tetragonal AuCo2MnN [P4/mmm, #123], cell parameters taken from MnCo2CuN
functional: DFT (PBEsol)
remark: without LO-TO splitting
top zone-centre optical mode: 606 cm^-1

1T-manganese diselenide, +2.25% (0001) biaxial strain
functional: vdW-DF-cx
average volume per atom: 20.1 Å³/atom
experimental value: unstrained MnSe2 (Pa-3): volume = 22.02 Å³/atom (diffraction)

orthorhombic CuPSe [Pnma, #62]
functional: DFT (PBEsol)
ΔHf: -0.14 eV per atom

fluorite-type Sn2Pt, (110) biaxial strain, ε∥ = +2.4%, ε⊥ = 0
functional: optB88-vdW
remark: without LO-TO splitting
top zone-centre optical mode: 119 cm^-1

GdGa3O6 [R3]
functional: DFT (r2SCAN)
lowest zone-centre optic mode frequency (negative when imaginary): 125.9 cm^-1

Ir2ZnGa [P4/mmm]
functional: hybrid DFT (HSE06)
ΔHf: -0.50 eV per atom

monoclinic Sc2Ge2Te7 [C2/m, #12]
functional: DFT (r2SCAN)
density of states within about 0.4 eV of the Fermi energy: 0.427 states/eV per atom

tetragonal MoNb2Hf [P4/mmm, #123]
functional: optB88-vdW
remark: without LO-TO splitting
top zone-centre optical mode: 221 cm^-1

orthorhombic BSeCl [Amm2, #38]
functional: SevenNet-l3i5+D3(BJ) (machine-learned potential)
average volume per atom: 25.5 Å³/atom

hexagonal Al5CuRu4 [P-6m2, #187]
functional: MACE-MPA-0 (machine-learned potential)
elastic stiffness coefficient c44: 85.32 GPa
polycrystalline Poisson's ratio ν (Hill average): 0.296
longitudinal acoustic velocity (polycrystalline average): 5.942 km s⁻¹
polycrystalline transverse sound velocity: 3.200 km s⁻¹
Debye temperature (elastic): 442.6 K

TiRhAl2 [P4mm], on the lattice of TiAgAl2
functional: hybrid DFT (HSE06)
density of states within about 0.2 eV of the Fermi energy: 0.406 states/eV per atom
average Fermi velocity: 5.146 10⁵ m/s

RbAlBiH [P3m1]
functional: DFT (PBEsol)
highest phonon frequency at q = 0 for the cell used in the calculation: 1557 cm^-1